formula & space group & case & functional & remark & result & expt. \\
\hline
V2NiP2O10 & P21/c, #14 & - & PBE+U & - & volume 11.7 Å3/atom & - \\
AlInP2 & P3m1, #156 & - & GW (G₀W₀@PBE) & - & calculated minimum direct band gap 2.196 eV & Al0.5In0.5P (alloy, F-43m): smallest direct gap = 2.69 eV (film, 5 K) \\
Nb3TaN4 & Pmm2, #25 & - & DFT (PBE) & - & calculated bandgap 0.42 eV & - \\
GeSn5 & P3m1 & - & GFN1-xTB (tight binding) & - & volume 32.3 Å3/atom & - \\
α-tellurium(IV) oxide & - & - & DFT (PBEsol) & - & directional harmonic mean hole mass ⟨1/mh*⟩⁻¹ 1.716 m₀ & - \\
lead ferrotantalate & P4/mmm, #123 & - & DFT-LDA & not the ground state & density of states within about 0.2 eV of the Fermi energy 0.316 states/eV per atom; spin polarization around the Fermi energy -53.26 %; largest atomic spin magnetic moment 2.750 μB & Pb2FeTaO6 (alloy, R3m): ordered moment = 3.08 μB (for Fe, 10 K, neutron powder diffraction) \\
InAlN2 & Cm, #8 & +0.75% biaxial strain in the (001) plane & r2SCAN meta-GGA & - & electron band mass 0.18 m₀ & - \\
MnMgTe2 & Pmn21, #31 & - & PET-OMat-S+D3(BJ) (machine-learned potential) & not the ground state & bulk modulus B 40 GPa & - \\
SiO2 & C2 & - & DFT (PBE) & - & electron band mass 0.58 m₀ & SiO2 (amorphous): electron mass = 0.5 m_e (film, tunnelling effective mass, thermally grown thin oxide, Fowler-Nordheim tunnelling) \\
CsCl-type CdGd & - & - & LAK & - & density of states within about 0.2 eV of the Fermi energy 0.580 states/eV per atom; average band velocity magnitude at EF 4.961 10⁵ m/s; spin polarization around the Fermi energy -4.17 %; largest atomic spin magnetic moment 6.998 μB & - \\
hafnium monocarbide & P63/mmc, #194 & - & rSCAN & doubtful: it includes the strain energy of another functional's geometry & ΔHf -0.92 eV per atom & HfC (Fm-3m): formation enthalpy = -218.8 kJ/mol \\
Bi4PO4I & C2/m, #12 & +1.5% biaxial strain in the (001) plane & revPBE+D3(BJ) & - & electron band mass 0.14 m₀ & - \\
In3BN4 & P3m1, #156 & - & WC & - & ΔHf 0.15 eV per atom & - \\
RuCoNi2Si8 & Cmmm & at 4 GPa & DFT (PBE) & - & maximum distance from Si to its first-shell neighbors 2.907 Å; relative volume variation -2.436 % & - \\
Al2MnB6 & R-3m, #166 & - & MACE-MPA-0 (machine-learned potential) & - & volume 8.1 Å3/atom & - \\
Sn2InAg & P-6m2, #187 & - & LDA+SOC & doubtful & density of states within about 0.2 eV of the Fermi energy 0.445 states/eV per atom & - \\
Cd3SSe2 & Cm, #8 & - & DFT (PBEsol) & - & directional harmonic mean hole mass ⟨1/mh*⟩⁻¹ 0.230 m₀ & - \\
GeSi3 & Pmn21, #31 & -1.5% biaxial strain in the (010) plane & HSE06@PBE & - & calculated bandgap 0.88 eV & - \\
TaCd3 & Pm-3m & -0.5% biaxial strain in the (001) plane & r2SCAN meta-GGA & - & ρ 11.15 g cm⁻³; average distance from each atom to its closest neighbor 3.000 Å; shortest bond length from Cd to its first coordination sphere 3.000 Å; maximum distance from Cd to its first-shell neighbors 3.015 Å; ε⊥ (normal to the (001) plane) 0.525 % & - \\
SnSi2O6 & C2 & - & vdW-DF-cx & doubtful: it includes the strain energy of another functional's geometry & ΔHf -2.29 eV per atom & - \\
Cu2AgCo & R-3m, #166 & - & PET-OMat-S (machine-learned potential) & - & lowest optical-branch frequency at the BZ center (negative for an imaginary mode) 59.36 cm-1 & - \\
Ni7Pd2Fe2Mn & P4mm, #99 & - & PET-OMat-S (machine-learned potential) & - & elastic stiffness coefficient c44 121.3 GPa & - \\
molybdenum(IV) selenide & - & 2D sheet, +0.75% biaxial strain in its plane & r2SCAN meta-GGA & - & electron band mass 0.47 m₀ & - \\
ReSSe & P-1, #2 & -1% biaxial strain in the (001) plane & DFT-LDA & - & directional harmonic mean hole mass ⟨1/mh*⟩⁻¹ 0.902 m₀ & - \\